Sn3Te4 in R-3m; PBEsol; net magnetic moment μ: 0.0 μB/atom
LiSc3Ru2 in P-3m1; r2SCAN; net magnetic moment μ: 0.0 μB/atom
Tm(SeO3)F in P2_1/c; r2SCAN+rVV10 (remark: 4f moments left out); net magnetic moment μ: 0.0 μB/atom
MnPd4Au3 in I4/mmm; r2SCAN; net magnetic moment μ: 0.0 μB/atom
Ag2Au3Zn3 in Immm; PBEsol; net magnetic moment μ: 0.0 μB/atom
YAuO3 in Pbcm; r2SCAN; net magnetic moment μ: 0.0 μB/atom
B2CS in I-42d; r2SCAN+rVV10; net magnetic moment μ: 0.0 μB/atom
tetragonal cobalt(II) selenide in P4/nmm; r2SCAN+rVV10; net magnetic moment μ: 0.0 μB/atom
Ba2Mn2Sb2O in P6_3/mmc; r2SCAN+rVV10; net magnetic moment μ: 0.0 μB/atom
Ag2InGaO4 in R-3m; r2SCAN; net magnetic moment μ: 0.0 μB/atom
hexagonal Fe3Sn; r2SCAN; net magnetic moment μ: 2.0 μB/atom [lab value: net moment 1.7 μB/atom (at 2 K, by SQUID magnetometry, on a single crystal)]
PbSc2S4 in Pnma; HSE06; net magnetic moment μ: 0.0 μB/atom
spinel cobalt chromite; r2SCAN; net magnetic moment μ: 0.4 μB/atom [lab value: saturation moment per atom 0.0257 μB (spinel, 0 K)]
Rb2Te3 in Pnma; HSE06; net magnetic moment μ: 0.0 μB/atom
Cu6GeO8 in R-3m; r2SCAN+U; net magnetic moment μ: 0.0 μB/atom
Ca4Nb6O19 in I23; r2SCAN+rVV10; net magnetic moment μ: 0.0 μB/atom
LuYGa6 in P63/mmc; r2SCAN; net magnetic moment μ: 0.0 μB/atom
ScCu2Si2 in I4/mmm; r2SCAN; net magnetic moment μ: 0.0 μB/atom
KSc3Se4 in R-3m; r2SCAN; net magnetic moment μ: 0.0 μB/atom
CaFe2Si2 in I4/mmm; revTPSS; net magnetic moment μ: 0.4 μB/atom
La3Os in Pnma; r2SCAN; net magnetic moment μ: 0.0 μB/atom
lutetium(III) telluride (Lu2Te3) in Fddd; r2SCAN; net magnetic moment μ: 0.0 μB/atom
Th2C in Fd-3m; r2SCAN (remark: the magnetic order is undecided); net magnetic moment μ: 0.2 μB/atom
TiSe5 in Cmcm; r2SCAN; net magnetic moment μ: 0.0 μB/atom